First-principles data

When Cd$_{5}$HgSe$_{3}$Te$_{3}$ [#8] (+0.5% uniaxial strain along [100]) is calculated with LDA, the V/N is 30.6 Å^3/atom.
When CdCl2-type NiCl$_{2}$ [#166] (+1% biaxial strain in the (0001) plane) is calculated with LDA, the frequency of the lowest Γ-point optical mode (negative values denote imaginary frequencies) is 183.3 cm⁻¹.
We ran r2SCAN+rVV10 on PtTe [#166] and found that its D(E) averaged from about 0.2 eV below to about 0.2 eV above E$_{F}$ is 0.463 states/eV per atom and its average Fermi velocity is 8.400 10⁵ m/s.
We ran PW91 on ZnGeN$_{2}$ [#156] and found that its V/N is 12.0 Å^3/atom. In the lab, ZnGeN2 (Pna21) shows a volume of 11.40 Å³/atom (diffraction).
We ran r2SCAN on half-Heusler NiMnSb [F-43m] and found that its V/N is 17.0 Å^3/atom. Measurements on NiMnSb (F-43m) find a volume of 17.16 Å³/atom (diffraction).
We ran GFN1-xTB (tight binding) on a sheet of PtZrTiS$_{6}$ and found that its computed minimum direct band gap is 0.708 eV.
We ran PBE on rutile SnO$_{2}$ [#136] and found that its electron effective mass m* is 0.16 m₀. Measurements on it find an electron mass of 0.3 m_e (density-of-states).
When Bi$_{2}$O$_{2}$Se [#139] is calculated with PBEsol, the direction-averaged hole mass m$_{h}$ (harmonic mean) is 0.481 m₀. When it is measured, the hole mass is 2.41 m_e (single crystal, longitudinal, ARPES).
We ran PET-MAD-S 1.6 (machine-learned potential) on hcp Sc and found that its V/N is 25.2 Å^3/atom. In experiments on it, the volume is 24.81 Å³/atom (diffraction).
When La$_{2}$SbO$_{2}$ [#139] is calculated with r2SCAN+rVV10, the D(E) averaged from about 0.2 eV below to about 0.2 eV above E$_{F}$ is 0.167 states/eV per atom.
We ran PBEsol on AsRuO$_{3}$ [#160] (+1.6% biaxial strain in the (0001) plane, other dimensions held) and found that its D(E) averaged from about 0.2 eV below to about 0.2 eV above E$_{F}$ is 0.634 states/eV per atom, its energy difference ΔE with respect to the unstrained lattice is 6.684 meV per atom and its mean biaxial stress (tension positive) is 5.003 GPa.
When Pt$_{2}$LaZn [#123] is calculated with PET-OMat-S (machine-learned potential) (remark: without LO-TO splitting), the top zone-centre optical mode is 158 cm⁻¹.
We ran PBE+U on Sr$_{2}$LaVO$_{6}$ [#87] and found that its length of lattice vector a is 5.856 angstrom and its c is 8.518 angstrom.
We ran PET-OMat-S (machine-learned potential) on Pt$_{3}$PdSi$_{4}$ [#6] (remark: without LO-TO splitting) and found that its top zone-centre optical mode is 401 cm⁻¹.
We ran r2SCAN+rVV10 on Ru$_{2}$WVO$_{8}$ [#65] and found that its formation energy per atom is -1.84 eV/atom.
We ran PBE on ordered Sn$_{0.75}$Si$_{0.25}$O$_{2}$ [#148] (-1.5% biaxial strain in the (10-10) plane) and found that its V/N is 10.2 Å^3/atom.
When Zn$_{2}$HgS$_{2}$Se [#8] is calculated with Stillinger-Weber (force field), the Hill-averaged shear modulus G$_{H}$ is 28.87 GPa, the Hill Young's modulus E$_{H}$ is 76.72 GPa, the ν$_{VRH}$ is 0.329, the longitudinal wave speed c$_{L}$ in a polycrystal is 4.416 km/s, the aggregate shear-wave velocity V$_{S}$ is 2.230 km/s and the θ$_{D}$ from the mean sound velocity is 263.2 K.
When Na$_{2}$OsS$_{4}$ [#189] is calculated with PBE, the formation energy per atom is -0.39 eV/atom.
We ran HSE06@PBE on a sheet of ordered HfS$_{1.5}$Se$_{0.5}$ (+3% uniaxial strain in its plane, at right angles to a shortest lattice vector) and found that its IP is 6.51 eV.
We ran SevenNet-0 (machine-learned potential) on CaSb$_{2}$O$_{6}$ [#225] and found that its compression modulus is 163 GPa.
When Ba$_{2}$TiPbO$_{6}$ [#38] (-4.5% uniaxial strain along [100]) is calculated with PBEsol (remark: doubtful), the direction-averaged hole mass m$_{h}$ (harmonic mean) is 1.241 m₀.
We ran LDA on ScSbTe$_{3}$ [#160] and found that its V/N is 29.5 Å^3/atom.
We ran PBEsol on Sb$_{2}$GeO$_{5}$ [#36] and found that its length of lattice vector a is 16.07 angstrom, its b is 5.224 angstrom, its c is 5.365 angstrom, its density ρ is 5.844 g/cm^3, its ⟨d$_{NN}$⟩ is 1.892 angstrom and its shortest O–X distance (X in the first shell) is 1.767 angstrom.
When MnTe [#194] (-1.2% biaxial strain in the (0001) plane) is calculated with PBE, the computed VBM–CBM gap is 0.00 eV. Measurements on unstrained MnTe (B8, P63/mmc) find an optical gap of 1.3 eV.